Compound  Symmetry  Case  Method  Remark  Result  experiment
Ga2Sc2La (100)  I4/mmm  4.4 Å film  r²SCAN+SOC  -  surface energy 1.2 J/m2  -
SrHfO3  Pnma  Ti substituting for Sr, 1 in 8  HSEsol  -  theoretical widest gap near the Fermi level 3.162 eV; theoretical gap between filled and empty levels 2.194 eV; net spin moment of the cell 2 μB; largest spin moment on one atom 1.496 μB  SrHfO3 (Pnma): band gap = 6.1 eV (film, spectroscopic ellipsometry)
CuAl2-type In2Ag  -  substitutional yttrium on the silver site (Y_Ag), 12.5% Y  SCAN+rVV10  -  density of states within about 0.4 eV of the Fermi level 0.387 states/eV per atom  -
silicon ditelluride (SiTe2)  -  neutral silicon vacancy defect (Vac_Si) in a sheet, 24-atom cell  DFT-r2SCAN  -  theoretical widest gap near the Fermi level 1.279 eV; theoretical gap between filled and empty levels 1.279 eV  -
La8P3Se5  R-3m  neutral Se-on-P antisite, 32-atom cell  DFT-r2SCAN  -  mean outward shift of the defect site's first shell of neighbours 0.076 Å; largest shift of a host atom 0.081 Å  -
Fe4VTa  F-43m  substitutional ruthenium on the iron site (Ru_Fe), 1 in 16  rMS-RPBEl  doubtful: it includes the strain energy of another functional's geometry  substitution energy 0.2 eV  -
Zn2SnGeAs4  I-4  (100) surface, 8.6 Å film  DFT-HSE06  -  theoretical band gap 0.6 eV  -
Zn4SrGe3  P4/mmm  neutral native zinc interstitial (Zn_i), 32-atom cell  AM05  -  density of states within about 0.4 eV of the Fermi level 0.231 states/eV per atom  -
In3K2  I4/mmm  -  PET-OMat-S (machine-learned potential)  -  volume 38 Å³/atom  -
ordered InP0.25As0.75  P2221  substitutional silicon on the arsenic site (Si_As) (site 3 of 3), 1 in 12  r²SCAN+D3(BJ)  doubtful  net spin moment of the cell 0.222 μB; largest spin moment on one atom 0.059 μB  -
Co17Sb  P-6m2  far pair  AM05  doubtful  net spin moment of the cell 51.4 μB  -
ordered PbCd3Se2Te0.5S1.5  Fmm2  -  DFT-HSE06  doubtful: the cell and its end members may not have kept one structure  energy of mixing from PbCd3Se2Te2 and PbCd3Se2S2 in the Pmm2 structure 1.800 meV/atom  -
Zr2N (10-10)  P-3m1  8.5 Å film  DFT-HSE06  doubtful: it includes the strain energy of another functional's geometry  surface energy 2.5 J/m2  -
tavorite NiLiSO4F  -  neutral native oxygen interstitial (O_i), 32-atom cell, from the pure elements  r²SCAN+rVV10  -  formation energy 2.5 eV  -
TiRuSi  Pnma  As substituting for Si, 1 in 8  DFT-r2SCAN  -  substitution energy 0.1 eV  -
YGe  Pnma  (100) surface, 3.9 Å film  optB86b-vdW  -  work function 3.0 eV  -